DFT results

- BeZnSeTe [P3m1], at 1 GPa: DFT (r2SCAN) change in volume -1.501 %
- cubic Rb2SCl6 [Fm-3m]: r2SCAN+SOC volume 27.4 Å³ per atom
- tetragonal AgAlSiSe4 [I-4]: DFT (r2SCAN) volume 24.8 Å³ per atom
- rhombohedral ordered Sn0.25Si0.75 [R3m], -1.6% biaxial strain in the (0001) plane: GFN1-xTB (tight binding) energy relative to the unstrained cell 5.640 meV/atom, mean in-plane stress, positive in tension -2.371 GPa
- rhombohedral Ga2NP [R3m], -3% biaxial strain in the (0001) plane: DFT (r2SCAN) energy relative to the unstrained cell 22.70 meV/atom, mean in-plane stress, positive in tension -8.140 GPa
- trigonal Pb2CdSe2Te [P3m1]: BEEF-vdW formation energy -0.49 eV per atom
- orthorhombic InAl2N3 [Imm2], -0.5% biaxial strain in the (010) plane: vdW-DF-cx volume 11.9 Å³ per atom
- triclinic AgCuVSO3 [P1]: DFT (PBEsol) lowest optical phonon at the zone centre (negative if imaginary) 64.75 cm⁻¹
- tetragonal Cs2SnBr4I2 [I4/mmm]: DFT (PBEsol) (remark: doubtful) hole mass (harmonic mean over directions) 0.887 m_e
- orthorhombic ordered CaSe0.25Te0.75 [Cmmm], +1.5% uniaxial strain along [010]: HSE12s theoretical band gap 2.37 eV
- hexagonal TaB2, -2% uniaxial strain along [11-20]: PET-MAD-S 1.6 (machine-learned potential) volume 9.0 Å³ per atom [expt.: unstrained TaB2 (P6/mmm): volume = 8.98 Å³/atom (diffraction)]
- orthorhombic HfTi2Ag2NiAl3 [Amm2]: AM05 density of states within about 0.2 eV of the Fermi level 0.681 states/eV per atom
- monoclinic BaAs2 [P21/m]: DFT-LDA density of states within about 0.2 eV of the Fermi level 0.180 states/eV per atom
- orthorhombic Ti6Nb2VZn3 [Cmmm], +2.4% biaxial strain in the (001) plane, other dimensions held: PET-OMat-S (machine-learned potential) lowest optical phonon at the zone centre (negative if imaginary) 46.46 cm⁻¹
- monoclinic Al6P3SbAs2 [Cm]: hybrid DFT (HSE06) volume 22.6 Å³ per atom
- tetragonal Cu3In3SiSe8 [P-4], on the lattice of Cu3Ga3SiSe8: DFT (PBEsol) lowest optical phonon at the zone centre (negative if imaginary) 39.86 cm⁻¹